Simulation summary

NbW3S8 (P-6m2), at 1 GPa; GFN1-xTB (tight binding); volume 17 Å³ per atom
Nb2C (P-3m1, trigonal); PBEsol; volume 14 Å³ per atom
ordered Ge0.25Sn0.5Si0.25O2 (C2/m, monoclinic); MACE-MPA-0 (machine-learned potential); volume 11 Å³ per atom
Fe2Si5 (P4/mmm, tetragonal), +3% isotropic strain within the (001) plane; PET-OMAD-S (machine-learned potential); volume 13 Å³ per atom
HfRhGe (P-62m), at 2 GPa; r2SCAN; volume 16 Å³ per atom
SnGeO4 (Cmmm), -2% biaxial strain in the (001) plane; LDA; volume 10 Å³ per atom
La2Sb (I4/mmm, tetragonal); PBE; volume 33 Å³ per atom [lab value: volume = 32.32 Å³/atom (diffraction)]
Rb4Pd3Ni3S8 (C2, monoclinic), -1% isotropic strain within the (001) plane; PBE; volume 24 Å³ per atom
anatase HfO2; PBEsol; volume 14 Å³ per atom [lab value: HfO2 (P21/c): volume = 11.53 Å³/atom (diffraction)]
CdZn6O7 (R3m); MACE-MPA-0 (machine-learned potential); volume 13 Å³ per atom
Y2InAlN4 (P3m1); PET-OMat-S (machine-learned potential); volume 16 Å³ per atom
GaAl2P3 (Imm2, orthorhombic); GFN1-xTB (tight binding); volume 22 Å³ per atom
Hf2CSi (Pmmn, orthorhombic), at 3 GPa; LDA; volume 15 Å³ per atom
ordered GaSb0.75P0.25 (P-43m, cubic); LDA; volume 25 Å³ per atom
BaSrZrSnO6 (I-4); SevenNet-l3i5 (machine-learned potential); volume 15 Å³ per atom
ordered LuTa0.5Nb0.5O4 (C2, monoclinic); SevenNet-l3i5 (machine-learned potential); volume 12 Å³ per atom
SnGeSi10 (Cm, monoclinic); MACE-MPA-0 (machine-learned potential); volume 22 Å³ per atom
Pb3Si3N8 (R3, rhombohedral); PBEsol; volume 13 Å³ per atom
NiAgAl2 (R3m, rhombohedral); PBEsol; volume 14 Å³ per atom
ordered Cd0.5Zn0.5Te (R3m, rhombohedral); PBE; volume 33 Å³ per atom
Cs2GeI6 (Fm-3m, cubic); SevenNet-0 (machine-learned potential); volume 45 Å³ per atom
WRu2Al (Fm-3m); SevenNet-l3i5 (machine-learned potential); volume 15 Å³ per atom
In4NAs3 (R3m); LDA; volume 24 Å³ per atom
wurtzite GaAs, +1.5% isotropic strain within the (0001) plane; PBE; volume 24 Å³ per atom [lab value: unstrained GaAs (F-43m): volume = 22.59 Å³/atom (diffraction)]
orthorhombic RuTe2, uniaxial strain ε = +2.4% along [100]; TPSS; volume 23 Å³ per atom [lab value: unstrained RuTe2 (Pnnm): volume = 22.66 Å³/atom (diffraction)]
GaAl2 (P-3m1), +1.2% biaxial strain in the (0001) plane; PBEsol; volume 17 Å³ per atom
Mg3Cu3As4 (P-43m, cubic), +2% isotropic strain within the (001) plane; PBE; volume 21 Å³ per atom
zinc-blende ZnS, +1% isotropic strain within the (111) plane; PET-OMat-S (machine-learned potential); volume 20 Å³ per atom [lab value: unstrained ZnS (F-43m): volume = 20.51 Å³/atom (diffraction)]
YSbO4 (Cmmm, orthorhombic), at 7.5 GPa; MACE-MPA-0 (machine-learned potential); volume 13 Å³ per atom
ordered Hf0.25Ti0.75Se2 (P-4m2, tetragonal), at 1 GPa; LDA; volume 20 Å³ per atom
ordered Hf0.5Ti0.5Si (R-3m, rhombohedral); PBE; volume 18 Å³ per atom
Al2AsSb (R3m); PBEsol+D3(BJ); volume 25 Å³ per atom